At the DFT (LDA) level, CoCl₂ (cobaltous chloride) in C2/m (cell parameters taken from FeCl₂) shows a max. atomic spin moment ms of 2.330 μB. As measured, unstrained CoCl2 (R-3m) has an ordered moment of 3 μB (for Co, by neutron diffraction).
At the r2SCAN+rVV10 level, MgLu₂Al in Fm3̄m shows a K0 of 64 GPa.
According to SCAN, Sc₂TaNbRu₄Si₄ in Pm ([001]–[100] shear strain: +2.25%) has a N(E) within ~0.4 eV of EF of 0.474 states/eV per atom.
According to HSE06@PBE, a sheet of WTe2 has a calculated band gap of 1.69 eV.
At the DFT-PBEsol level, VGe₂Sb in R3m (remark: doubtful: it includes the strain energy of another functional's geometry) shows a formation enthalpy of 0.20 eV atom⁻¹.
At the PET-OMat-S (machine-learned potential) level, ordered Sn₀.₂₅Si₀.₇₅ in P3̄m1 (-1.5% (101̄0) biaxial strain) shows an E(ε) − E(0) of 5.257 meV per atom and an average in-plane stress (σxx + σyy)/2 (tensile > 0) of -2.329 GPa.
According to MACE-MPA-0+D3(BJ) (machine-learned potential), rock-salt sodium fluoride in Fm3̄m has a polycrystalline longitudinal elastic wave velocity vl of 5.022 km/s, a polycrystalline shear wave velocity of 3.115 km/s and a Debye temperature (elastic) of 440.0 K. In experiments on NaF (Fm-3m), the longitudinal speed of sound is 5.66 km/s (rock salt, polycrystal), the transverse speed of sound is 3.33 km/s (isotropic speed) and the Debye temperature is 492 K (from elastic constants at 4.2 K).
At the DFT-PBEsol level, HfN (hafnium(III) nitride) in F4̄3m (remark: doubtful) shows an average Fermi velocity of 7.447 10⁵ m/s.
At the vdW-DF2 level, zinc-blende gallium(III) antimonide in F4̄3m shows a V/N of 33.8 Å^3/atom.
At the DFT-PBEsol level, Ba₂PCl in R3̄m (+1.5% (101̄0) biaxial strain) (remark: doubtful) shows a low-frequency dielectric constant of 17.6.
According to DFT (LDA), Al₃P₂Sb in P3m1 has a calculated Eg (direct) of 0.829 eV.
At the DFT-PBEsol level, FeSi (iron monosilicide) in P6₃/mmc (relaxed from the NiAs structure type) shows a K0 of 230 GPa. Experiment gives FeSi (B20, P213) a bulk modulus of 172 GPa (powder, X-ray diffraction in multianvil apparatus).
According to SevenNet-0 (machine-learned potential), Pd₃Nb₂Se₈ in Pbam (under 3 GPa pressure) has a V/N of 21.2 Å^3/atom.
According to DFT-PBE, ordered Sc₀.₅In₀.₅N in R3̄m has a V/N of 12.3 Å^3/atom.
At the DFT-PBE level, 2H-germanium (+1.2% (101̄0) biaxial strain) shows a softest optical mode frequency at q = 0 (negative if unstable) of 53.36 cm⁻¹.
At the DFT-PBEsol level, NiAlF₅ in C2/m (+1.6% (001) biaxial strain) shows a longest Al bond length in the first coordination shell of 1.864 Å and a relative change in the (001) interplanar spacing of -0.317 %.